Computed values

formula  space group  system  method  remark  result  measured
tetragonal LaVO4  I41/amd  -  HSE  -  computed energy band gap 4.5 eV  LaVO4 (monoclinic monazite, P21/c): band gap = 3.4 eV (powder, 300 K, diffuse reflectance)
SnGe7  #160  Ga_Ge center (site 6 of 7), 1 in 28  LDA  -  DOS within ~0.4 eV of EF 0.103 states/eV per atom  -
Hg4Te3Se  #215  -  PET-OMAD-S (machine-learned potential)  -  cell volume per atom 33 Å^3/atom  -
NbPtSSe3  #156  S_i× center, 24-atom cell  LDA  -  DOS within ~0.4 eV of EF 0.350 states/eV per atom  -
GeSi5  #12  -  MACE-MPA-0 (machine-learned potential)  -  modulus of rigidity (Hill average) 47.30 GPa; VRH-averaged elastic modulus E 119.3 GPa; Voigt-Reuss-Hill Poisson ratio ν_VRH 0.261; empirically predicted hardness HV 7.143 GPa; longitudinal sound velocity vl (polycrystalline) 7.202 km/s; aggregate shear-wave velocity VS 4.093 km/s  -
Zr2CSn MAX phase  -  -  r²SCAN  doubtful: it includes the strain energy of another functional's geometry  heat of formation -0.9 eV per atom  -
InGaAlSb3  Imm2  (010) surface, 6.7 Å film  GGA-PBEsol  doubtful  vacuum work function 4.7 eV  -
ZrWS4  #7  Sb_S center (next to 5 S, 2 W and 2 Zr), 12.5% Sb  GGA-PBE  -  DOS within ~0.4 eV of EF 0.515 states/eV per atom  -
AlIn5P2As3Sb  #1  -  r²SCAN  -  length of lattice vector a 6.996 Å; b-axis lattice constant 7.375 Å; c-axis length 7.376 Å  -
InAl3O6  R3  -  HSE06@PBE  -  computed width of the largest electronic gap close to EF 5.174 eV; computed energy of the lowest unoccupied state relative to the highest occupied state 5.174 eV  -
Na3LiS4  #187  (11-20) face, 8.6 Å film  HSE06@PBE  -  computed energy band gap 2.4 eV  -
Ca3AsBr3  Pm-3m  -  LAK  -  cell volume per atom 30 Å^3/atom  -
WCr3O8  #65  V_O× center (site 1 of 3), 24-atom cell  GGA-PBE  -  DOS within ~0.4 eV of EF 0.296 states/eV per atom; degree of spin polarisation around EF 66.45 %; total magnetic moment per cell 17.66 μ_B; largest atomic spin magnetic moment 2.895 μ_B  -
La3In  #225  -  r2SCAN+rVV10  doubtful: it includes the strain energy of another functional's geometry  heat of formation -0.2 eV per atom  -
Ga2AlP3  #156  (11-20) face, 7.7 Å film  LDA  -  EA 4.5 eV  -
Mo3WSi8  #71  (010) face, 7.8 Å film  GGA-PBEsol  -  DOS within ~0.2 eV of EF 0.592 states/eV per atom  -